First-principles data

Crystal & Symmetry & System & lab value & Functional & Result \\
\hline
t-zirconium oxide & - & -1.2% biaxial strain in the (110) plane & unstrained ZrO2 (P42/nmc): volume 11.16 Å³/atom (diffraction) & MACE-MPA-0 (machine-learned potential) & mean atomic volume 11.5 Å³/atom \\
NbAs & I41md & - & bulk modulus 180 GPa (tetragonal, high-pressure XRD) & RPBE & incompressibility 154 GPa \\
HfTiO4 & Pmc21 & -1.5% biaxial strain in the (100) plane & - & PET-OMAD-S (machine-learned potential) & mean atomic volume 17.8 Å³/atom \\
rhombohedral Co$_3$Mn & R-3m, No. 166 & -1.5% biaxial strain in the (0001) plane & unstrained Co0.75Mn0.25 (alloy, Fm-3m): ordered moment 0.6 μB (for Co, average moment) & DFT-PBEsol & near-Fermi-level density of states (DOS, window half-width ≈ 0.2 eV) 1.303 states/eV per atom; average Fermi velocity 2.609 10⁵ m/s; spin polarization near the Fermi level -35.85 %; largest on-site spin moment 2.576 μ_B; strain energy per atom 7.845 meV/atom; ⟨σ$_∥$⟩ (tension positive) -7.248 GPa \\